Compound & Space group & Case & Theory & Remark & Result & measured \\
\hline
rock-salt BaTe & - & - & PBEsol & - & compression modulus 32 GPa & bulk modulus = 29.4 GPa \\
ZnSiSe$_3$ & Cm, no. 8 & external pressure of 1.5 GPa & optB86b-vdW & - & calculated electronic band gap 0.35 eV & - \\
ordered MoS$_{0.5}$Se$_{1.5}$ & P3m1, no. 156 & +2% biaxial (0001) strain at constant perpendicular cell length & rSCAN & - & hole conductivity effective mass (directional harmonic mean) 0.804 m0 & - \\
Ge$_2$BiSb$_3$Te$_8$ & C222, no. 21 & - & PBE+rVV10L & - & calculated electronic band gap 0.00 eV & - \\
ordered Sn$_{0.2}$Si$_{0.8}$C & R3m, no. 160 & +1% equibiaxial strain in (0001) & PBE & - & unit-cell parameter a 3.225 Å; unit cell dimension c 39.34 Å; ρ 4.092 g/cm3; ⟨d$_{NN}$⟩ 1.916 Å; shortest Si–neighbor distance in the first coordination shell 1.854 Å; first-shell Si bond distance (max.) 1.962 Å & - \\
SrCd$_2$Sb$_2$ & P$\bar{3}$m1, no. 164 & - & r²SCAN & - & minimum optical phonon frequency ω$_{min}$ at the Γ point (imaginary modes negative) 44.76 cm⁻¹ & - \\
HgSTe$_4$ & Pmmn, no. 59 & - & PET-MAD-S 1.6 (machine-learned potential) & - & V/N 32.1 A^3/atom & - \\
Pb$_3$Zr$_2$TiO$_9$ & Amm2, no. 38 & -1.5% equibiaxial strain in (100) & r²SCAN+rVV10 & doubtful & effective mass of electrons 1.69 m0 & - \\
YInGaN3 & Imm2 & - & PET-MAD-S 1.6 (machine-learned potential) & - & minimum optical phonon frequency ω$_{min}$ at the Γ point (imaginary modes negative) -188.6 cm⁻¹ & - \\
TiSi$_2$C$_3$ & P3m1, no. 156 & -2.25% equibiaxial strain in (0001) & HSE06 & - & calculated direct gap E$_g$,dir 1.763 eV & - \\
ZrO$_2$ & Fm$\bar{3}$m, no. 225 & in the unit cell of CeO$_2$ & PBEsol & - & compression modulus 101 GPa & ZrO2 (cubic, Fm-3m): bulk modulus = 239 GPa (film, nanostructure, nanocrystalline, 5-10 nm grains, stabilizer-free, derived from indentation, nanoindentation) \\
VCoSi & Pnma, no. 62 & -1% equibiaxial strain in (100) & CHGNet 0.3.0 (machine-learned potential) & - & V/N 12.0 A^3/atom & unstrained VCoSi (Pnma): volume = 12.23 Å³/atom (293 K, diffraction) \\